Mg2CrCo3S8 (space group R-3m) by PBEsol+SOC (remark: not the ground state) => highest spin magnetic moment among all atomic sites 2.766 Bohr magnetons, max. abs. orbital moment on a single atom 0.020 Bohr magnetons
MnPS3 (space group C2/m) by rev-vdW-DF2 => highest spin magnetic moment among all atomic sites 4.156 Bohr magnetons [experiment: ordered moment = 4.43 μB (for Mn, by neutron diffraction)]